With r2SCANh, we obtain for ZnTiNb$_2$O$_8$ in P2 a theoretical widest gap near the Fermi level of 3.842 eV and a theoretical gap between filled and empty levels of 3.842 eV.

Calculations on P substituting for Te in Zn4S3Te in Amm2 (1 in 4) with r2SCAN+D3(BJ) yield a theoretical widest gap near the Fermi level of 1.226 eV and a theoretical gap between filled and empty levels of 0.000 eV.

With SOGGA11, we obtain for Ti$_4$Pt$_3$NiGe$_4$ in Amm2 a theoretical widest gap near the Fermi level of 0.736 eV and a theoretical gap between filled and empty levels of 0.736 eV.

Calculations on Cs3SbTe3 in R3m with HSE06 hybrid DFT yield a theoretical widest gap near the Fermi level of 2.026 eV and a theoretical gap between filled and empty levels of 2.026 eV.

With mBJ, we obtain for SrAcO$_2$I in I4mm a theoretical widest gap near the Fermi level of 4.648 eV and a theoretical gap between filled and empty levels of 4.648 eV.

Calculations on Cd$_2$Zn$_2$S$_3$Se in R3m with HSE06 hybrid DFT yield a theoretical widest gap near the Fermi level of 2.203 eV and a theoretical gap between filled and empty levels of 2.203 eV.

Calculations on Cd4S3Te in Cm with TASK yield a theoretical widest gap near the Fermi level of 1.794 eV and a theoretical gap between filled and empty levels of 1.794 eV.

With r2SCANh, we obtain for an O-on-P substitution in ordered AlP$_{0.4}$Sb$_{0.6}$ in I$\bar{4}$m2 (on 1 of 10 sublattice sites) a theoretical widest gap near the Fermi level of 0.754 eV, a theoretical gap between filled and empty levels of 0.754 eV and a net spin moment of the cell of 1 μB.

Calculations on a Se-on-S substitution (site 1 of 3) in Cu$_2$GeS$_3$ in Fdd2 (on 1 of 12 sublattice sites) with HSE03 yield a theoretical widest gap near the Fermi level of 0.777 eV and a theoretical gap between filled and empty levels of 0.777 eV. When undoped Cu2GeS3 (Cc) is measured, the band gap is 1.59 eV (exciton photoluminescence).

Calculations on CaV$_2$O$_5$ in P2$_1$/m with r2SCAN meta-GGA yield a theoretical widest gap near the Fermi level of 2.021 eV and a theoretical gap between filled and empty levels of 1.163 eV.

Calculations on a neutral Ga-on-In antisite in famatinite-type In$_{0.25}$Ga$_{0.75}$N (32-site supercell) with BLYP yield a theoretical widest gap near the Fermi level of 1.203 eV and a theoretical gap between filled and empty levels of 1.203 eV. Measurements on In0.25Ga0.75N (alloy, P63mc) find a band gap of 2.55 eV (film, 105 nm, 295 K, optical transmission).

Calculations on a Si-on-Al substitution (site 2 of 2) in Sc$_2$InAl$_3$N$_6$ in P$\bar{3}$m1 (on 1 of 12 sublattice sites) with r2SCAN meta-GGA yield a theoretical widest gap near the Fermi level of 1.607 eV and a theoretical gap between filled and empty levels of 0.000 eV.

Calculations on Sr$_3$MoO$_6$ in R$\bar{3}$ with r2SCAN+D3(BJ)-ATM yield a theoretical widest gap near the Fermi level of 2.990 eV and a theoretical gap between filled and empty levels of 2.990 eV.

Calculations on Ga2S2Te in I41md with PBE0 yield a theoretical widest gap near the Fermi level of 3.754 eV and a theoretical gap between filled and empty levels of 3.754 eV.

With HSE06 hybrid DFT, we obtain for a neutral Al-on-Ga antisite in GaAl5As5Sb in P3m1 (48-atom cell) a theoretical widest gap near the Fermi level of 1.101 eV and a theoretical gap between filled and empty levels of 1.101 eV.

With RS-DDH, we obtain for a Bi-on-Sn substitution in Ca$_6$SnO$_8$ in Fm$\bar{3}$m (on 1 of 4 sublattice sites) a theoretical widest gap near the Fermi level of 2.057 eV, a theoretical gap between filled and empty levels of 1.987 eV, a net spin moment of the cell of 1 μB and a largest spin moment on one atom of 0.170 μB.

With HSE06 hybrid DFT, we obtain for Ba2CuSi2O7 in C2/c (remark: doubtful) a theoretical widest gap near the Fermi level of 3.657 eV.

Calculations on a Se-on-O substitution in CaSc$_2$O$_4$ in I4$_1$/amd (on 1 of 16 sublattice sites) with DFT (PBEsol) yield a theoretical widest gap near the Fermi level of 2.612 eV and a theoretical gap between filled and empty levels of 2.612 eV.

Calculations on V2Pt2S3Se5 in P1 with B1WC yield a theoretical widest gap near the Fermi level of 0.740 eV, a theoretical gap between filled and empty levels of 0.740 eV and a largest spin moment on one atom of 1.240 μB.

Calculations on Y$_2$Sc$_3$InN$_6$ in P3m1 with HSE06 hybrid DFT yield a theoretical widest gap near the Fermi level of 1.395 eV and a theoretical gap between filled and empty levels of 1.395 eV.

Calculations on a neutral Te vacancy (site 1 of 4) in HgZn$_2$SeTe$_2$ in P1 (24-site supercell) with vdW-DF3-opt1 yield a theoretical widest gap near the Fermi level of 0.219 eV and a theoretical gap between filled and empty levels of 0.219 eV.

With HSE06 hybrid DFT, we obtain for Hf substituting for Nb in KNaLaNbO5 in P4/nmm (1 in 4) (remark: doubtful: the cell isn't fully relaxed) a theoretical widest gap near the Fermi level of 4.982 eV, a theoretical gap between filled and empty levels of 0.000 eV, a net spin moment of the cell of 1 μB and a largest spin moment on one atom of 0.097 μB.

Calculations on an Y-on-Ba substitution in BaGaBO$_3$F$_2$ in P6$_3$/m (on 1 of 6 sublattice sites) with HSE06 hybrid DFT yield a theoretical widest gap near the Fermi level of 6.472 eV and a theoretical gap between filled and empty levels of 0.000 eV.

Calculations on a Ti-on-La substitution in Rb$_2$LaBiS$_4$ in P2/m (on 1 of 4 sublattice sites) with r2SCAN meta-GGA yield a theoretical widest gap near the Fermi level of 1.224 eV and a theoretical gap between filled and empty levels of 0.756 eV.

With HSE06 hybrid DFT, we obtain for a neutral Cu interstitial in CsCuZnSe2 in Cmme (30-atom cell) a theoretical widest gap near the Fermi level of 2.546 eV and a theoretical gap between filled and empty levels of 0.000 eV.

Calculations on a Mg-on-Zn substitution (site 2 of 3) in CdZn$_3$S$_2$Se$_2$ in Pm (on 1 of 12 sublattice sites) with GW (G0W0@r2SCAN) yield a theoretical widest gap near the Fermi level of 2.511 eV and a theoretical gap between filled and empty levels of 2.511 eV.

Calculations on a S-on-O substitution (site 1 of 5) in monoclinic InVO$_4$ in C2/m (on 1 of 32 sublattice sites) with r2SCAN+rVV10 yield a theoretical widest gap near the Fermi level of 3.175 eV and a theoretical gap between filled and empty levels of 3.175 eV.

With RS-DDH, we obtain for a Li-on-Ge substitution in ZrGeO$_4$ in I4$_1$/a (on 1 of 10 sublattice sites) a theoretical widest gap near the Fermi level of 3.759 eV, a theoretical gap between filled and empty levels of 0.960 eV, a net spin moment of the cell of 3 μB and a largest spin moment on one atom of 0.572 μB.

With Hartree-Fock, we obtain for stannite Cu$_2$CdSnSe$_4$ (remark: doubtful) a theoretical widest gap near the Fermi level of 6.965 eV. Experimentally, it has a band gap of 0.9 eV (stannite, 298 K).

Calculations on neutral interstitial Kr in ZnMoO$_4$ in C2/m (24-site supercell) with HSE06 hybrid DFT yield a theoretical widest gap near the Fermi level of 4.773 eV and a theoretical gap between filled and empty levels of 4.773 eV. In experiments on ZnMoO4 (P2/c), the optical gap is 3.17 eV (at an unstated temperature, by optical absorption, on a powder of microcrystals).

With rMS-RPBEl, we obtain for YInSe$_3$ in R3m a theoretical widest gap near the Fermi level of 0.960 eV and a theoretical gap between filled and empty levels of 0.960 eV.

With HSE06 hybrid DFT, we obtain for Si substituting for N in Hf2N2Se in P63/mmc (1 in 16) a theoretical widest gap near the Fermi level of 0.469 eV, a theoretical gap between filled and empty levels of 0.449 eV, a net spin moment of the cell of 1 μB and a largest spin moment on one atom of 0.221 μB.